elementary step MoO2F2* → MoO2F* + F* on CH3-covered Mo(110) with 7.1 preadsorbed CH3 per nm², 1.12 nm² cell
functional: harmonic transition-state theory on RPBE//rev-vdW-DF2
remark: the barrier may be too high, as the path starts above the reactants' lowest state; the saddle has no imaginary mode on a rigid slab; may be too fast, as any rise to the separated fragments isn't counted
log10 k_fwd (s⁻¹) at 200 °C: 1.9
log10 k_fwd (s⁻¹) at 300 °C: 3.8
log10 k_fwd (s⁻¹) at 400 °C: 5.2
log10 of the reactive sticking coefficient at 300 °C, neglecting site blocking by the layer: -8.2

bare GaAs(110) surface, C atom (bonded to 3 H and N; one of 8 alike) of intact adsorbed Ti(NMe2)4, coverage 0.74 per nm²
functional: r2SCAN+rVV10
smallest bond length d(C–H): 1.09 Å
longest C–H bond length: 1.10 Å
d(C–N): 1.45 Å
vertical distance above the highest heavy atom of the adsorbate-free surface: 5.3 Å

bare monoclinic ZrO2(-111), Zn atom (bonded to 3 O of the surface) of the adsorbed product of the step ZnEt* → Zn* + Et* (earlier: ZnEt2 dissociates at its bond to Et), coverage 0.75 per nm²
functional: PBEsol ΔSCF on r2SCAN+rVV10 geometries
remark: its lab check passed, but had no case like this; its calibration, in a metal, may not carry over; the product may have lower forms; less sure, as electrons probably drifted into a level that the hole pulls down
Zn 2p3/2 core-level binding energy (CLBE, from the surface's pre-adsorption vacuum level, aligned to one measured peak): 1027.72 eV

SiHCl3* → SiCl3* + H* elementary reaction on Si-terminated PtSi ((011) facet, axes b < a < c) with an Cl precoverage of 6.3 per nm², 1.58 nm² cell
functional: harmonic transition-state theory on RPBE//rev-vdW-DF2
remark: the surface itself rearranges; may be too fast, as any rise to the separated fragments isn't counted
log10 of the reactive sticking coefficient at 300 °C, neglecting site blocking by the layer: -27.7

ordered Hf0.5Zr0.5O2 [Pc, No. 7], nitrogen at the oxygen position, on the O site with 2 Hf + 2 Zr neighbours at a mean 2.19 Å, net spin 1 μB at charge 0 and 0 μB at charge -1, in a metastable form at charge 0
functional: HSE06
remark: one charge is never the lowest (negative U)
trap level E_t − E_v (0/-): 1.52 eV
trap depth E_c − E_t (0/-): 4.10 eV

adsorbed Cl monomer on the p(2×2) buckled-dimer phase of clean Si(100)
functional: transition-state theory on rev-vdW-DF2 with r2SCAN+rVV10's prefactor
remark: the same calculation in r2SCAN+rVV10 missed its lab check on barriers; the search for paths was incomplete
jump rate per path along the easiest diffusion direction at 25 °C: 7e-07 s⁻¹
jump rate per path along the easiest diffusion direction at 100 °C: 0.0040 s⁻¹
jump rate per path along the easiest diffusion direction at 250 °C: 77 s⁻¹
jump rate per path along the easiest diffusion direction at 400 °C: 18000 s⁻¹

amorphous In-Zn-O with In:Zn = 2:1, Zn atom (with a share of the trapped electrons; neighbours O at 2.01, 2.04 and 2.09 Å; nearest metal In at 2.84 Å; 1.75 Å from the defect) at an O vacancy holding one H (charge -1; as H on metal; the missing O was bonded to 2 In and 2 Zn; nearest metals Zn at 1.8 Å, In at 1.8 Å, Zn at 2.3 Å, In at 2.3 Å and Zn at 3.3 Å)
functional: r2SCAN ΔSCF
remark: not checked against measurements; a learned potential made the glass; the structure isn't a minimum in HSE06; it may ionize in a larger cell; metals trap two of the electrons, and in HSE06 such forms are almost never as stable as charge +1; without the cell's charged background, about 0.2 eV higher per unit of positive charge
Zn 2p core-level shift (CLS) from the mean Zn binding energy in the pristine film: -0.15 eV

BaF2(111), reaction Ba* + 2 F* + 2 CH4(g) → Ba vacancy + Ba(CH3)2(g) + 2 HF(g) at a top Ba atom (originally bonded to 7 F), 1.48 nm² cell
functional: HSE06-D3(BJ)//r2SCAN+rVV10
remark: r2SCAN+rVV10 missed its lab check on which materials etch
ΔE_rxn per atom removed (overall reaction): 11.45 eV

V_O–F pair near the amorphous Al2O3/β-Ga2O3(-201) heterointerface, 1.4 Å into the amorphous Al2O3 from interface 1
functional: r2SCAN
remark: one site in one model; shallow levels aren't counted
stable charge across the gap of β-Ga2O3: 1 e

O-covered W(110) (2×1, 0.5 ML, threefold hollows), band of the torsion of CH3 bonded to N (mixed with the W-N stretch of N bonded to two C and two W; one mode per cell) at the reacting site after the step SiMe3(NMe2) → SiMe3* + NMe2*, 1.1 nm² cell
functional: rev-vdW-DF2
remark: such values missed their lab check in r2SCAN+rVV10; the product may have lower forms; less sure, as it couples to atoms that were held
harmonic frequency: 333 cm⁻¹

P substituting for Al at the Σ5 (210)[001] symmetric tilt grain boundary in CsCl-type NiAl, 1.36 solute atoms per nm²
functional: PBEsol + Landauer transport
remark: the same calculation in r2SCAN missed its lab check on pure metals' clean boundaries; may not be converged
impurity-induced excess boundary resistance (resistance × area): 0.019 fΩ m²
resistance-area product: 0.802 fΩ m²
1 − T̄ (T̄ = mean electron transmission probability): 45.1 %
specific Landauer conductance (per unit area): 0.5616 ×10¹⁵ S/m²

amorphous In-Ga-Zn-O (In:Ga:Zn = 3:2:1), Zn atom (neighbours O at 1.83, 1.91 and 2.05 Å; nearest metal Ga at 3.13 Å; 2.4 Å from the defect) at an O vacancy (charge +2; the missing O was bonded to 2 In, 1 Ga and 1 Zn; nearest metals In at 2.3 Å, In at 2.3 Å, Ga at 2.3 Å, Zn at 2.4 Å and Ga at 3.6 Å)
functional: LAK on r2SCAN geometries
remark: such values missed their lab check; a learned potential made the glass; includes a lasting rearrangement of the glass; the sign means little, as η is near 1
⁶⁷Zn quadrupole coupling C_Q (eQV_zz/h): 49.2 MHz
EFG asymmetry parameter η: 0.85

gaseous RuI(CO)2, name: dicarbonyliodoruthenium
functional: G0W0@ωB97X-D3(BJ)//ωB97X-D3(BJ)
remark: not checked against measurements
IE of occupied level 1, numbered from the top with degenerate levels merged: 8.9 eV
IE of occupied level 2, numbered from the top with degenerate levels merged: 9.1 eV
IE of occupied level 3, numbered from the top with degenerate levels merged: 10.0 eV
IE of occupied level 4, numbered from the top with degenerate levels merged: 10.1 eV
IE of occupied level 5, numbered from the top with degenerate levels merged: 10.2 eV
IE of occupied level 6, numbered from the top with degenerate levels merged: 10.5 eV

β-Ga2O3 [C2/m, No. 12], lead at the gallium position, octahedral Ga site, charge +1
functional: r2SCAN
on-site IFC of Pb (softest axis): 19.1 eV/Å²
on-site force constant of Pb along the intermediate principal axis: 26.6 eV/Å²
on-site force constant of Pb along the stiffest direction: 30.9 eV/Å²

TaIr [Pmma]
functional: PBEsol
remark: the lattice has imaginary phonons at 295 K in one or more functionals
lattice parameter along the a axis: 13.7048 Å
lattice parameter b: 2.8455 Å
c: 4.8109 Å
experiment: a = 13.661, b = 2.83, c = 4.803 Å (diffraction, on the paper's own axes)

gaseous InF3(PMe3), name: trifluoro(trimethylphosphine)indium
functional: G0W0@ωB97X-D3(BJ)//ωB97X-D3(BJ)
remark: not checked against measurements
IE of occupied level 14, numbered from the top with degenerate levels merged: 24.4 eV
IE of occupied level 15, numbered from the top with degenerate levels merged: 24.5 eV
IE of occupied level 16, numbered from the top with degenerate levels merged: 26.0 eV
IE of occupied level 17, numbered from the top with degenerate levels merged: 33.9 eV